We ran r²SCAN on tetragonal Y4Rh2Pd (space group I-42d) and found that its imaginary part of the dielectric constant due to interband transitions at 0.5 eV is 63, its imaginary part of the dielectric constant due to interband transitions at 0.75 eV is 46, its imaginary part of the dielectric constant due to interband transitions at 1 eV is 29, its imaginary part of the dielectric constant due to interband transitions at 1.25 eV is 30, its imaginary part of the dielectric constant due to interband transitions at 1.5 eV is 26 and its imaginary part of the dielectric constant due to interband transitions at 2 eV is 25. We ran r2SCAN + SOC on tetragonal V2MoRu3 (space group P4/mmm) and found that its magnetocrystalline anisotropy K is 0.052 MJ/m³, its magnetic anisotropy energy (MAE) is 0.014 meV per magnetic atom and its magnetization due to electron spin is 0.08 T. We ran r²SCAN on D023 MnPd3 and found that its C_abs/V of a small sphere in water (400–700 nm) is 15 μm²/μm³ and its C_abs/V of a small sphere in water (700–1350 nm) is 4.2 μm²/μm³. When Cu3F8 (space group P21/c) is calculated with r²SCAN, the elastic constant C44 is 44.2 GPa, the elastic constant C55 is 34.5 GPa, the elastic constant C66 is 15.3 GPa, the elastic constant C15 is -0.2 GPa, the elastic constant C25 is -3.6 GPa and the elastic constant C35 is 8.9 GPa. When orthorhombic Sn2GeAsP2 (space group Fmm2) is calculated with r²SCAN, the Ge–As nearest-neighbor distance is 2.51 Å and the Sn–P nearest-neighbor distance is 2.59 Å. We ran r²SCAN on tetragonal LaCeGe4 (space group I-4m2) and found that its ρλ product along the least favorable axis is 23.2 ×10⁻¹⁶ Ω m². We ran r²SCAN on tetragonal ScMgZrZn (space group P4mm) and found that its real relative permittivity (n² − k²) at 633 nm is -3.7 and its ε″(633 nm) is 22. When trigonal manganese bromide (space group P-3m1) is calculated with HSE06, the computed Eg is 4.11 eV. In experiments on MnBr2 (P-3m1), the band gap is 4.4 eV (film, 1 layer, 1.7 K, scanning tunnelling spectroscopy). We ran r²SCAN on CeMg3 (space group Fm-3m) and found that its formation energy from the elements is -0.10 eV per atom. When it is measured, the formation enthalpy is -17 kcal/mol (298 K). We ran r2SCAN+rVV10 on tetragonal Ba2AgAu3Sb4 (space group P-4m2) and found that its unscreened intraband plasma energy is 4.03 eV, its lowest of the three principal unscreened plasma energies is 2.43 eV, its lowest plasmon excitation energy is 11.32 eV, its absorptance averaged over the solar spectrum in the opaque limit is 49 %, its VLT (10 nm film) is 28 % and its width of the hyperbolic frequency range is 0.00 eV. We ran r²SCAN on monoclinic Na2Cu3(SeO3)4·4H2O (space group P2_1/c) and found that its electron effective mass along a is 28 m0. When orthorhombic Ti5NbAl6 (space group Immm) is calculated with r²SCAN, the magnetic moment is 0.01 Bohr magnetons per atom. When cubic NaPb2IO6 (space group Fm-3m) is calculated with r²SCAN, the average Bader charge of Na is 0.88 e, the average Bader charge of Pb is 1.47 e, the average Bader charge of I is 3.67 e and the average Bader charge of O is -1.25 e. We ran r2SCAN+rVV10 on cubic AlCr2Te4 (space group Fd-3m) and found that its EFG asymmetry parameter η at the Te site is 0.00. We ran r2SCAN shifted to the HSE06 gap on orthorhombic copper(II) sulfate (space group Pnma) and found that its long-wavelength limit of the optical refractive index n∞ is 1.77, its high-frequency dielectric constant is 3.14, its real refractive index (589 nm) is 1.81, its long-wavelength birefringence is 0.036, its birefringence at 589 nm is 0.042 and its Abbe number is 25. As measured, it has a refractive index of 1.733 (chalcocyanite, at 589 nm). We ran r²SCAN on Ca2Mg3Sn4 (space group Cmce) and found that its average Bader charge of Ca is 1.38 e, its average Bader charge of Mg is 1.44 e and its average Bader charge of Sn is -1.77 e.